According to r2SCAN-L, YPo (Fm-3m) has a volume of 31.7 Å³/atom. As measured, it has a volume of 30.53 Å³/atom (diffraction).
At the r2SCAN+SOC level, Zn incorporated on the Mg sublattice in CaMgP (I4/mmm, No. 139) (1/10 substitution) (remark: doubtful: it includes the strain energy of another functional's geometry) shows a substitution energy of 0.46 eV.
According to DFT (PBEsol), CsLiSnCl₆ (P312, No. 149) (remark: without LO-TO splitting) has a highest zone-center phonon of 315 cm-1.
At the DFT (PBEsol) level, the (110) surface of Hf4MoPd3 (P4/mmm) (9.2 Å film) shows a surface energy of 1.93 J/m2.
According to hybrid DFT (HSE06), Ni₂ZnAl₂ (P4/mbm, No. 127) has an elastic constant C33 of 208.7 GPa, an elastic constant C44 of 97.59 GPa and a Poisson's ratio (Hill average) of 0.259.
At the optB88-vdW level, W incorporated on the Si sublattice in beta-Y₂Si₂O₇ (C2/m, No. 12) (1/6 substitution) shows a net spin moment of the cell of 2 μB and a largest spin moment on one atom of 1.369 μB.
According to HISS, Au incorporated on the Sn sublattice in D019 Ni₃Sn (1/6 substitution) has a density of states within about 0.4 eV of the Fermi level of 0.460 states/eV per atom.
At the MS1 level, Cs₂TaCl₆ (P3̄m1, No. 164) shows a computed band gap of 0.00 eV.
At the DFT (r2SCAN) level, Zr₅In₃ (Cmmm, No. 65) shows a lattice constant a of 8.917 Å, a lattice constant b of 8.923 Å and a lattice constant c of 4.478 Å.
According to MGGAC, a neutral Sn antisite on the Se site (next to 6 Pb) in Pb₃SnSe₂Te₂ (R3m, No. 160) (simulation box of 32 atoms) has a computed widest gap near the Fermi level of 0.397 eV and a computed gap between filled and empty levels of 0.000 eV.
According to DFT (r2SCAN), Cd incorporated on the In sublattice (8-fold site) in La₃Zn₈In₃ (C2/m, No. 12) (1/6 substitution) has a density of states within about 0.4 eV of the Fermi level of 0.486 states/eV per atom.
At the DFT-LDA level, the (11-20) surface of Ba4SSe3 (R-3m) (9.2 Å film) shows an electron affinity of 1.62 eV.
According to DFT-LDA, SrAl (R3̄m, No. 166) (remark: doubtful: it includes the strain energy of another functional's geometry) has a formation energy of -0.17 eV/atom.
According to DFT (r2SCAN), a (110)-oriented slab of Pb₃SnSe₄ (slab thickness ca. 12 Å, Miller indices {100} referred to the underlying cubic lattice) has an electron affinity of 3.18 eV.
According to DFT (r2SCAN), La₂Ni₂Ga (P4/mbm, No. 127) has a density of states within about 0.2 eV of the Fermi level of 0.660 states/eV per atom.
According to hybrid DFT (HSE06), VPd₃ (Pm3̄m, No. 221) has a computed band gap of 0.00 eV.
According to DFT (r2SCAN), Li₂MgCoN₂ (R3m, No. 160) (remark: not the ground state) has a magnetic moment of 0.50 μB/atom.
At the HSEsol level, a (110)-oriented surface of IrRhCoAl₃ (P4mm, No. 99) (4.2 Å thick film) (remark: doubtful: the k-mesh, or the interpolation on it, may be too coarse) shows a work function of 4.87 eV.
At the r2SCAN-L level, Li at a substitutional site (14-fold site) in Cr (Pm3̄n, No. 223) (1/32 substitution) shows a density of states within about 0.4 eV of the Fermi level of 0.839 states/eV per atom.
At the r2SCAN+D3(BJ) level, a nanosheet of Bi₂S₂Se (R3̄m, No. 166) (2 monolayers) shows a cleavage energy of 0.31 J/m2.
According to hybrid DFT (HSE06), Ti₅Ge₂Si (Fmmm, No. 69) has a density of states within about 0.4 eV of the Fermi level of 0.756 states/eV per atom.
At the rev-vdW-DF2 level, the (100) surface of YbNi2Ge2 (I4/mmm) (8.0 Å film) (remark: doubtful: it includes the strain energy of another functional's geometry) shows a surface energy of 1.39 J/m2.
At the DFT-LDA level, a nanosheet of PbSnTe₂ (Amm2, No. 38) (1-layer slab) (remark: doubtful) shows an ionization potential of 4.34 eV.
According to DFT (r2SCAN), a (010)-oriented surface of Cs₂BaCd₂O₄ (C2/m, No. 12) (4.0 Å thick film) has a computed smallest direct gap of 2.094 eV.